First-principles data

When CsRbSe (F-43m) (on the lattice of CsRbTe) is calculated with RS-DDH, the calculated Eg (direct) is 3.400 eV.
When unstrained GeMgO3 (Pbca) is measured, the optical gap is 5.68 eV (polycrystal, 295 K, diffuse reflectance). When post-perovskite GeMgO₃ (Cmcm) (-1% biaxial strain in the (100) plane) is calculated with vdW-DF2, the calculated Eg (direct) is 2.905 eV.